InCd₂CuSe₄ [Cm, #8] | HSE | calculated energy gap 0.71 eV [observed: InCd2CuSe4 (alloy, F-43m): band gap 1.05 eV]
WV [Cmmm, #65] | GGA-PBEsol | calculated energy gap 0.00 eV
PtAl₂ [I4/mcm, #140], in the unit cell of Al₂Cu | r²SCAN | calculated energy gap 0.00 eV [observed: unstrained PtAl2 (Fm-3m): band gap 0 eV (a metal, no gap)]
Ga5AlP4Sb2 [Pmm2], -1.5% biaxial strain in the (001) plane | HSE | calculated energy gap 1.00 eV
hexagonal CrSi₂, ε_biax = -1% in the (0001) plane | HSE | calculated energy gap 1.40 eV [observed: unstrained CrSi2 (C40, P6222): band gap 0.35 eV (thermal gap, resistivity and Hall effect)]
LaLiNI [R3m, #160], in the unit cell of LiLaNBr | r²SCAN0 | calculated energy gap 3.92 eV
Cd₂Ca₂AsS₂Cl [Imm2, #44], in the unit cell of Ca₂Mg₂AsS₂Cl | HSE | calculated energy gap 1.65 eV
SnAl₂Fe₃ [P-3m1, #164] | HSE | calculated energy gap 0.00 eV
1T-NbSe₂, uniaxially strained by +0.75% along [1-100] | optPBE-vdW | calculated energy gap 0.00 eV [observed: unstrained NbSe2 (P63/mmc): band gap 0 eV (a metal, no gap)]
anti-K2NiF4-type Ca₄As₂O | HSE | calculated energy gap 1.96 eV
Al2CS [P-4m2] | HSE | calculated energy gap 1.20 eV
GeHfO₃ [P2₁/m, #11] | WC | calculated energy gap 2.43 eV
Sr₂SSe [R-3m, #166] | HSE | calculated energy gap 3.20 eV
Zn₂CuTi₃ [P4/mmm, #123] | HSE | calculated energy gap 0.00 eV
Pt3Sn [P63/mmc], on the lattice of Ni3Sn | HSE | calculated energy gap 0.00 eV
InAgSeTe [I2₁2₁2₁, #24] | BEEF-vdW (remark: doubtful: the gap is so narrow that the bands may be crossed or inverted) | calculated energy gap 0.04 eV
NaSr2TlCl6 [R3] | HSE | calculated energy gap 5.41 eV
GaInN₂ [R3m, #160], at a pressure of 4 GPa | HSE | calculated energy gap 1.36 eV [observed: In0.5Ga0.5N (alloy, wurtzite, P63mc): band gap 1.75 eV (film, 295 K, optical absorption)]
Sr3Ca3Ga4As8 [C2] | rev-vdW-DF2 | calculated energy gap 0.49 eV
Ru₅GeSi₄ [P4/mmm, #123] | r²SCAN | calculated energy gap 0.00 eV
CoSc₃ [P6₃/mmc, #194], in the unit cell of Sc₃Sn | HSE | calculated energy gap 0.00 eV
Pb₂PtCaO₆ [Cmmm, #65] | r²SCAN+SOC | calculated energy gap 0.00 eV
InSiTe₃ [P-31m, #162], ε_biax = +0.8% in the (0001) plane | HSE03 | calculated energy gap 0.88 eV
Cs4KRb3Te4 [P-43m] | GW (G0W0 from HSE06) | calculated energy gap 3.37 eV
Pb₂Sn₃Si₃ [Amm2, #38], at a pressure of 2 GPa | r²SCAN+rVV10+SOC | calculated energy gap 0.00 eV
Ge₃N₄ [P31c, #159], ε_biax = +2.4% in the (11-20) plane | HSEsol | calculated energy gap 3.48 eV
Pb₂Ge₂SeSTe₂ [Pm, #6] | r²SCAN (remark: doubtful: the cells may differ in a second way, such as a distortion that only some of them made, so their differences needn't come from the stated change) | calculated energy gap 1.18 eV
NiCo₂VTa₂ [C2/m, #12] | r²SCAN+rVV10 | calculated energy gap 0.00 eV
Ti₃WTa₂ [Amm2, #38] | HSE | calculated energy gap 0.00 eV
Mg₂CaN₂ [P-3m1, #164], uniaxially strained by -1.5% along [0001] | DD-RSH-CAM | calculated energy gap 3.64 eV [observed: unstrained Mg2CaN2 (trigonal P-3m1): band gap 3.2 eV (powder, 300 K, diffuse reflectance)]
AuK₃CsCl₃ [Pm-3m, #221], ε_biax = +3% in the (111) plane | HISS+SOC | calculated energy gap 4.33 eV
Ag₃LiPd₂Y₆ [I4mm, #107] | HISS | calculated energy gap 0.00 eV